{"compound": "Na2CoS2", "space_group": "Ibam, no. 72", "method": "optB88-vdW", "N(E) within ~0.2 eV of EF [states/eV per atom]": 0.886, "spin polarisation in the vicinity of the Fermi level [%]": -59.75, "largest single-site spin moment (m_max) [μB]": 2.074}
{"compound": "Fe2TeSeS2", "space_group": "Pm, no. 6", "system": "at a pressure of 4 GPa", "method": "LAK", "N(E) within ~0.2 eV of EF [states/eV per atom]": 0.088}
{"compound": "Cd3Sn2Se2Te3", "space_group": "C2/m, no. 12", "system": "(001) in-plane biaxial strain of -1.5%", "method": "DFT-HSE06", "N(E) within ~0.2 eV of EF [states/eV per atom]": 0.047, "strain energy [meV/atom]": 3.077, "mean in-plane stress σ∥ (positive = tensile) [GPa]": -1.206}
{"compound": "Sr2CoSbO6", "space_group": "I4/m", "system": "on the lattice of Sr2CoBiO6", "method": "BLYP", "N(E) within ~0.2 eV of EF [states/eV per atom]": 0.702, "spin polarisation in the vicinity of the Fermi level [%]": -76.62, "largest single-site spin moment (m_max) [μB]": 2.760}
{"compound": "CaLaMg4Cu4", "space_group": "P-1", "system": "on the lattice of CaScMg4Cu4", "method": "HSE12s", "N(E) within ~0.2 eV of EF [states/eV per atom]": 0.429}
{"compound": "VFe3", "space_group": "Pm-3n", "method": "MS-B86bl", "remark": "doubtful", "N(E) within ~0.2 eV of EF [states/eV per atom]": 0.634, "spin polarisation in the vicinity of the Fermi level [%]": 1.42, "largest single-site spin moment (m_max) [μB]": 2.339}
{"compound": "Fe3Sn", "space_group": "P63/mmc, no. 194", "method": "AM05", "N(E) within ~0.2 eV of EF [states/eV per atom]": 0.681, "spin polarisation in the vicinity of the Fermi level [%]": -10.86, "largest single-site spin moment (m_max) [μB]": 2.210, "expt.": "ordered moment 2.2 μB (for Fe, saturation magnetisation)"}
{"compound": "Co4CuIn3", "space_group": "P4/mmm, no. 123", "method": "PBEsol+SOC", "N(E) within ~0.2 eV of EF [states/eV per atom]": 1.069, "largest single-site spin moment (m_max) [μB]": 1.155, "largest single-atom μ_orb (magnitude) [μB]": 0.111}